Within DFT (r2SCAN), matlockite-type BaFCl (P4/nmm) is found to have a crystallographic density D_x of 4.551 g cm⁻³, an average nearest-neighbor distance ⟨d_NN⟩ of 2.839 angstrom, a lattice parameter along the a axis of 4.400 angstrom and an average of the 4 shortest interatomic distances from the Ba site of 2.649 angstrom. As measured, it has a density of 4.51 g/cm³ (tetragonal, 291 K) and a = 4.416, c = 7.248 Å (diffraction).
magnesite (MgCO3) was studied in DFT (PBEsol), where its crystallographic density D_x equals 3.016 g cm⁻³, its average nearest-neighbor distance ⟨d_NN⟩ equals 1.454 angstrom, its lattice parameter along the a axis equals 4.648 angstrom, its c-axis lattice parameter equals 14.88 angstrom and its average of the 6 shortest interatomic distances from the Mg site equals 2.098 angstrom. As measured, it has a density of 3.04 g/cm³ (magnesite) and a = 4.633, c = 15.016 Å (magnesite, synthetic).
C15 ZrV2 (+2.4% isotropic strain within the (001) plane) was studied in DFT (r2SCAN), where its crystallographic density D_x equals 6.460 g cm⁻³, its average nearest-neighbor distance ⟨d_NN⟩ equals 2.702 angstrom, its distance from zirconium to the closest atom in its first coordination shell equals 2.957 angstrom, its longest Zr bond length in the first coordination shell equals 3.186 angstrom and its ε_zz (z normal to the (001) plane) equals -3.891 %. When unstrained ZrV2 (Fd-3m) is measured, the density is 6.4 g/cm³.
Within DFT (PBEsol), Cd4S3Se (P3m1) is found to have a crystallographic density D_x of 5.081 g cm⁻³, an average nearest-neighbor distance ⟨d_NN⟩ of 2.535 angstrom, a lattice parameter along the a axis of 4.165 angstrom, a c-axis lattice parameter of 27.19 angstrom and an average of the 4 shortest interatomic distances from the Cd site of 2.551 angstrom.
Sn2CGe (Cm) was studied in DFT (PBEsol), where its crystallographic density D_x equals 6.225 g cm⁻³, its average nearest-neighbor distance ⟨d_NN⟩ equals 2.343 angstrom, its lattice parameter along the a axis equals 14.43 angstrom, its lattice constant b equals 3.857 angstrom, its c-axis lattice parameter equals 9.632 angstrom and its angle β between the conventional lattice vectors a and c equals 105.9 deg.
cubic PbZrO3 (Pm-3m) (started as Pmmm) was studied in DFT (r2SCAN), where its crystallographic density D_x equals 7.982 g cm⁻³, its average nearest-neighbor distance ⟨d_NN⟩ equals 2.253 angstrom, its lattice parameter along the a axis equals 4.161 angstrom and its shortest Pb nearest-neighbor distance equals 2.943 angstrom. Experimentally, PbZrO3 (Pm-3m) has a density of 7.9826 g/cm³ (cubic perovskite, 520 K, X-ray density from lattice constant) and a = 4.15 Å (cubic, 573 K).
Within DFT (PBEsol), InB2P2As (I-4m2) is found to have a crystallographic density D_x of 4.688 g cm⁻³, an average nearest-neighbor distance ⟨d_NN⟩ of 2.115 angstrom, a lattice parameter along the a axis of 3.489 angstrom, a c-axis lattice parameter of 15.91 angstrom and an average of the 4 shortest interatomic distances from the B site of 2.069 angstrom.
Within DFT (r2SCAN), PtAu (P-6m2) is found to have a crystallographic density D_x of 19.81 g cm⁻³, an average nearest-neighbor distance ⟨d_NN⟩ of 2.803 angstrom, a lattice parameter along the a axis of 2.803 angstrom, a c-axis lattice parameter of 4.829 angstrom and a shortest Au nearest-neighbor distance of 2.803 angstrom.
TiSiO4 (F-43m) was studied in DFT (PBE), where its crystallographic density D_x equals 1.834 g cm⁻³, its average nearest-neighbor distance ⟨d_NN⟩ equals 1.669 angstrom, its lattice parameter along the a axis equals 7.973 angstrom and its average of the 4 shortest interatomic distances from the Ti site equals 1.811 angstrom.
Within DFT (PBE), intermetallic CoCu (C2/m) is found to have a crystallographic density D_x of 8.925 g cm⁻³, an average nearest-neighbor distance ⟨d_NN⟩ of 2.448 angstrom, a lattice parameter along the a axis of 8.307 angstrom, a lattice constant b of 2.496 angstrom, a c-axis lattice parameter of 4.454 angstrom and an angle β between the conventional lattice vectors a and c of 99.24 deg.
Within DFT (PBE), the zirconium titanium germanide ZrTiGe2 (Cmmm) is found to have a crystallographic density D_x of 6.630 g cm⁻³, an average nearest-neighbor distance ⟨d_NN⟩ of 2.670 angstrom, a lattice parameter along the a axis of 3.857 angstrom, a lattice constant b of 4.869 angstrom, a c-axis lattice parameter of 7.585 angstrom and an average of the 12 shortest interatomic distances from the Zr site of 3.010 angstrom.
intermetallic Ta3Sn (P6_3/mmc) was studied in DFT (PBEsol), where its crystallographic density D_x equals 14.88 g cm⁻³, its average nearest-neighbor distance ⟨d_NN⟩ equals 2.841 angstrom, its lattice parameter along the a axis equals 5.900 angstrom, its c-axis lattice parameter equals 4.900 angstrom and its average of the 12 shortest interatomic distances from the Ta site equals 2.959 angstrom.
Within DFT (PBEsol), the copper rhodium oxide CuRh2O4 (Fd-3m) (+1% isotropic strain within the (001) plane) is found to have a crystallographic density D_x of 7.169 g cm⁻³, an average nearest-neighbor distance ⟨d_NN⟩ of 2.018 angstrom, a distance from copper to the closest atom in its first coordination shell of 2.009 angstrom, a longest Cu bond length in the first coordination shell of 2.009 angstrom and an ε_zz (z normal to the (001) plane) of -1.834 %.
h-ScN (P63/mmc) was studied in DFT (PBEsol), where its crystallographic density D_x equals 3.726 g cm⁻³, its average nearest-neighbor distance ⟨d_NN⟩ equals 2.131 angstrom, its lattice parameter along the a axis equals 3.692 angstrom, its c-axis lattice parameter equals 4.454 angstrom and its average of the 4 shortest interatomic distances from the Sc site equals 2.155 angstrom. In the lab, ScN (cubic, Fm-3m) shows a density of 4.21 g/cm³ (theoretical density).
the magnesium zinc selenide MgZn2Se3 (P3m1) was studied in DFT (PBEsol), where its crystallographic density D_x equals 4.591 g cm⁻³, its average nearest-neighbor distance ⟨d_NN⟩ equals 2.460 angstrom, its lattice parameter along the a axis equals 4.050 angstrom, its c-axis lattice parameter equals 9.980 angstrom and its average of the 4 shortest interatomic distances from the Se site equals 2.486 angstrom.
intermetallic AuIn2 (I4/mmm) was studied in DFT (PBE), where its crystallographic density D_x equals 9.915 g cm⁻³, its average nearest-neighbor distance ⟨d_NN⟩ equals 3.031 angstrom, its lattice parameter along the a axis equals 3.350 angstrom, its c-axis lattice parameter equals 12.73 angstrom and its average of the 12 shortest interatomic distances from the Au site equals 3.137 angstrom. As measured, AuIn2 (Fm-3m) has a density of 10.3 g/cm³.
the aluminum indium nitride Al2InN3 (P-3m1) was studied in DFT (PBEsol), where its crystallographic density D_x equals 6.014 g cm⁻³, its average nearest-neighbor distance ⟨d_NN⟩ equals 2.096 angstrom, its lattice parameter along the a axis equals 3.003 angstrom, its c-axis lattice parameter equals 7.453 angstrom and its average of the 6 shortest interatomic distances from the Al site equals 2.071 angstrom.
Within DFT (PBEsol), intermetallic LiPd4AuAl2 (R-3m) is found to have a crystallographic density D_x of 10.04 g cm⁻³, an average nearest-neighbor distance ⟨d_NN⟩ of 2.551 angstrom, a lattice parameter along the a axis of 4.275 angstrom, a c-axis lattice parameter of 21.43 angstrom and an average of the 14 shortest interatomic distances from the Au site of 2.861 angstrom.
intermetallic PtCuAl (P3m1) was studied in DFT (PBEsol), where its crystallographic density D_x equals 11.41 g cm⁻³, its average nearest-neighbor distance ⟨d_NN⟩ equals 2.546 angstrom, its lattice parameter along the a axis equals 2.809 angstrom, its c-axis lattice parameter equals 6.082 angstrom and its average of the 12 shortest interatomic distances from the Pt site equals 2.718 angstrom.
Zr2S2SeTe (Pm) was studied in PBE+D3(BJ), where its crystallographic density D_x equals 5.164 g cm⁻³, its average nearest-neighbor distance ⟨d_NN⟩ equals 2.605 angstrom, its lattice parameter along the a axis equals 6.297 angstrom, its lattice constant b equals 3.613 angstrom, its c-axis lattice parameter equals 12.82 angstrom and its angle β between the conventional lattice vectors a and c equals 92.16 deg.
hexagonal diamond (C) was studied in DFT (PBEsol), where its crystallographic density D_x equals 3.546 g cm⁻³, its average nearest-neighbor distance ⟨d_NN⟩ equals 1.534 angstrom, its lattice parameter along the a axis equals 2.499 angstrom, its c-axis lattice parameter equals 4.161 angstrom and its average of the 4 shortest interatomic distances from the C site equals 1.540 angstrom. Experimentally, it has a = 2.518, c = 4.183 Å (polycrystal, XRD Rietveld refinement). Experimentally, C (fcc) has a density of 3.515 g/cm³.
Ga4As3P (P-43m) was studied in DFT (PBE), where its crystallographic density D_x equals 4.830 g cm⁻³, its average nearest-neighbor distance ⟨d_NN⟩ equals 2.438 angstrom, its lattice parameter along the a axis equals 5.686 angstrom and its average of the 4 shortest interatomic distances from the As site equals 2.478 angstrom.
Within DFT (PBE), intermetallic W3Ti2 (Fmmm) is found to have a crystallographic density D_x of 13.07 g cm⁻³, an average nearest-neighbor distance ⟨d_NN⟩ of 2.736 angstrom, a lattice parameter along the a axis of 3.174 angstrom, a lattice constant b of 4.548 angstrom, a c-axis lattice parameter of 22.80 angstrom and an average of the 8 shortest interatomic distances from the Ti site of 2.807 angstrom.
intermetallic Fe3Co2Pt (P-3m1) was studied in DFT (PBEsol), where its crystallographic density D_x equals 11.08 g cm⁻³, its average nearest-neighbor distance ⟨d_NN⟩ equals 2.444 angstrom, its lattice parameter along the a axis equals 4.059 angstrom, its c-axis lattice parameter equals 5.046 angstrom and its average of the 14 shortest interatomic distances from the Pt site equals 2.675 angstrom.